DFT results

Compound	Space group	Case	observed	Method	Theoretical energy gap [eV]
trigonal PbCdSnTe3	No. 156	(11-20) slab, 8.8 Å thick	-	r2SCAN	0.78
trigonal Hf3ZrS8	No. 164	isolated sheet, 2 monolayers	-	PBE0@PBE	2.69
BiSbS3	R3m	sheet, 2 layers	-	PBE0@PBE	1.62
trigonal Na2TeO3	No. 147	-	-	HSE06	4.48
monoclinic ScAlN2	No. 8	-	-	PBEsol	1.63
CdI2-type HfS2	-	isolated sheet, 4 monolayers	bulk HfS2 (P-3m1): band gap = 1.96 eV	PBE+D3(BJ)	1.08
rhombohedral ZnGeSn2O6	No. 146	-	-	LDA	0.82
orthorhombic Sb2SeSI2	No. 31	-	-	PBEsol0	2.35
monoclinic W2MoS4Se2	No. 8	isolated sheet, thickness 1 layer	-	rev-vdW-DF2	1.72
BiSb3Se6	-	isolated sheet	-	PBEsol+D3(BJ)	0.57
ScCdInO4	R3m	(11-20) surface, 3.4 Å film	-	PBE	2.14
PtTeS	-	sheet	-	PBE	0.55
tetragonal SnSiO4	No. 113	(100) slab, 4.5 Å thick	-	HSE06@PBE	4.31
InGaSbAs	R3m	-	-	vdW-DF2	0.00
orthorhombic BaS2	No. 65	(100) slab, 8.6 Å thick	BaS2 (C2/c): band gap = 2.72 eV (nanostructure, diffuse reflectance)	LAK	1.39
1T-HfSe2	-	isolated sheet, thickness 1 layer	bulk HfSe2 (P-3m1): band gap = 1.1 eV	LDA	0.33
tetragonal Pb2SSe	No. 123	-	PbS0.5Se0.5 (alloy, Fm-3m): band gap = 0.33 eV (300 K)	LAK	1.06
orthorhombic Ni2GaBi	No. 31	(100) slab, 8.1 Å thick	-	vdW-DF-C09	0.00
monoclinic SnHf2SiO8	No. 3	-	-	RPBE	3.67
monoclinic W2MoS6	No. 8	isolated sheet, 2 monolayers	-	LDA	1.26
chalcopyrite BeSnAs2	-	-	-	r2SCAN	0.99
orthorhombic Ti2NbCN2	No. 71	(001) slab, 18.3 Å thick	-	PBEsol	0.00
tetragonal RhAuPb4	No. 97	-	-	PBE+rVV10L	0.00
orthorhombic TiTaSi4	No. 22	-	-	PBE	0.00